Computed values

Bi2 Li1 Na1 O6 in R3, rhombohedral was studied in SevenNet-l3i5 (machine-learned potential), where its volume equals 14.1 Å³ per atom.
edgarbaileyite (Hg6Si2O7) ((010)-plane biaxial strain: -2%) was studied in MACE-MPA-0 (machine-learned potential), where its volume equals 18.4 Å³ per atom. In the lab, unstrained Hg6Si2O7 (C2/m) shows a volume of 16.74 Å³/atom (diffraction).
Pd2GeSi in P21/m was studied in DFT (PBE), where its volume equals 16.0 Å³ per atom.
Fe1 Ni1 Pd1 in Imm2, orthorhombic was studied in MACE-MPA-0 (machine-learned potential), where its volume equals 13.0 Å³ per atom.
MgZnO2 in P3m1 (at 15 GPa) was studied in r2SCAN meta-GGA, where its volume equals 10.7 Å³ per atom.
Sr3Ti2SnO9 in P4/mmm (+4.5% biaxial strain in the (001) plane) was studied in r2SCAN meta-GGA, where its volume equals 13.3 Å³ per atom.
Within DFT (PBEsol), Al2PAs in R3m is found to have a volume of 22.0 Å³ per atom.
Within SevenNet-0 (machine-learned potential), zinc-blende GaSb in F-43m is found to have a volume of 30.0 Å³ per atom.
O8 Ta1 Ti1 V2 in Pm, monoclinic was studied in DFT (PBE), where its volume equals 10.9 Å³ per atom.
Within PET-OMAD-S+D3(BJ) (machine-learned potential), Mo3 S8 W1 in P-6m2, hexagonal (-0.75% [11-20] uniaxial strain) is found to have a volume of 16.3 Å³ per atom.
Within PW91, CsCl-type ruthenium monosilicide in Pm-3m, cubic is found to have a volume of 12.8 Å³ per atom.
Within DFT (PBEsol), calcite-type gallium borate ((0001)-plane biaxial strain: +2%) is found to have a volume of 8.8 Å³ per atom. In the lab, unstrained GaBO3 (R-3c) shows a volume of 8.53 Å³/atom (100 K, diffraction).
C2 Ge1 Si1 in P-4m2, tetragonal was studied in r2SCAN+rVV10, where its volume equals 11.0 Å³ per atom.
Within PET-OMAD-S (machine-learned potential), hexagonal Ti3Sn is found to have a volume of 17.3 Å³ per atom.
Al3 O6 Ti1 in R3, rhombohedral was studied in SevenNet-l3i5 (machine-learned potential), where its volume equals 9.3 Å³ per atom.
zinc blende vanadium nitride was studied in CHGNet 0.3.0 (machine-learned potential) (remark: not the ground state), where its volume equals 11.1 Å³ per atom. When VN (Fm-3m) is measured, the volume is 8.79 Å³/atom (diffraction).
NaSbSTe in Pmm2 was studied in rVV10, where its volume equals 27.6 Å³ per atom.
Within DFT (PBEsol), fcc ruthenium (remark: doubtful) is found to have a volume of 13.4 Å³ per atom. Experiment gives Ru (P63/mmc) a volume of 13.57 Å³/atom (diffraction).
S8 Sn3 Ti1 in R-3m, rhombohedral was studied in DFT (PBEsol), where its volume equals 22.2 Å³ per atom.
Within DFT (PBEsol), NiAs-type PtBi in P63/mmc (at 4.5 GPa) is found to have a volume of 21.9 Å³ per atom. When PtBi (P63/mmc) at ambient pressure is measured, the volume is 22.13 Å³/atom (diffraction).
Ta3SnS6 in P63/mcm was studied in MACE-MPA-0 (machine-learned potential), where its volume equals 21.6 Å³ per atom.
Within PET-OMAD-S (machine-learned potential), C1 Hf1 Mo1 P1 in P3m1, trigonal is found to have a volume of 13.4 Å³ per atom.
Lu1 Ni5 in P6/mmm, hexagonal was studied in MACE-MPA-0 (machine-learned potential), where its volume equals 13.3 Å³ per atom. Measurements on Lu1 Ni5 (P6/mmm) find a volume of 13.39 Å³/atom (diffraction).
Within PBE+D3(BJ), S1 Se3 V2 in P3m1, trigonal ((0001)-plane biaxial strain: +2%) is found to have a volume of 19.1 Å³ per atom.